First-principles data

| compound | space group | case | method | remark | result | expt. |
|---|---|---|---|---|---|---|
| Li2O | Fm-3m | +3.6% biaxial strain in the (110) plane, other dimensions held | PET-MAD-S 1.6 (machine-learned potential) | without LO-TO splitting | ω_max(Γ) 536 1/cm | unstrained Li2O (antifluorite, Fm-3m): highest zone-centre phonon 520 cm⁻¹ (powder, Raman spectroscopy) |
| BiInSe2Te | - | 2D sheet | PBE | doubtful | valence band maximum below the vacuum level 5.46 eV | - |
| Mg5LaY4 | P4/mmm | -1% uniaxial strain along [100] | PBE | - | electronic density of states near the Fermi level (within about 0.2 eV) 1.234 states/eV per atom; strain energy 0.146 meV atom⁻¹; uniaxial tensile stress (negative in compression) -0.205 GPa | - |
| geikielite (magnesium titanium trioxide) | R-3 | - | HSEsol | - | calculated direct gap Eg,dir 5.175 eV | band gap 3.7 eV (geikielite) |
| IrPt3Si4 | Pm | -0.75% biaxial strain in the (001) plane | PBE | - | electronic density of states near the Fermi level (within about 0.2 eV) 0.241 states/eV per atom; strain energy 1.704 meV atom⁻¹; mean biaxial stress (tension positive) -2.414 GPa | - |
| Pd3Ni5Si8 | Cm | +1.5% uniaxial strain along [001] | PBE | - | mean atomic volume 13.4 Å³ per atom | - |
| Mg4GeSiO8 | P3m1 | -1.6% uniaxial strain along [0001] | r2SCAN | - | lattice constant a 5.980 Å; lattice constant c 4.778 Å; density 3.658 g cm⁻³; ⟨dNN⟩ 1.796 Å; shortest bond length from Si to its first coordination sphere 1.616 Å; longest Si bond length in the first coordination shell 1.653 Å | - |
| TaNb | P4/nmm | P4/nmm order with 50% unlike pairs | RPBE | doubtful: it includes the strain energy of another functional's geometry | total energy with respect to the P4/nmm configuration with 25% unlike-atom pairs -3.497 meV atom⁻¹ | - |
| WVSe2Te2 | P3m1 | on the lattice of WMoSe2Te2 | PBE | - | electronic density of states near the Fermi level (within about 0.4 eV) 0.306 states/eV per atom; degree of spin polarisation around EF -24.65 %; largest local spin magnetic moment μ_spin 1.214 Bohr magnetons | - |
| KLaZr2O6 | I-42m | - | HSE06@PBE | - | calculated direct gap Eg,dir 5.645 eV | - |
| PIN (Pb2InNbO6) | P4/mmm | on the lattice of Pb2InVO6 | PBEsol+U | - | calculated bandgap energy 0.60 eV | - |
| Mn3Co6Ga2Sn | P-3m1 | -1.2% uniaxial strain along [0001] | PBEsol | - | total magnetic moment per atom 1.10 Bohr magnetons per atom | - |
| LaPt2GeSi | Pmm2 | - | PBEsol | - | longest Si bond length in the first coordination shell 2.485 Å | - |
| Mg3NiCr8O16 | Cm | - | r2SCAN | - | total magnetic moment per atom 0.07 Bohr magnetons per atom | - |
| TiCuBi | P63/mmc | - | vdW-DF | doubtful: it includes the strain energy of another functional's geometry | formation energy 0.20 eV per atom | - |
| Ti | Im-3m | - | PBE | doubtful: the cell is unstable against strain in DFT | stiffness matrix element C11 92.50 GPa; stiffness matrix element C12 113.0 GPa; stiffness matrix element C44 40.05 GPa | - |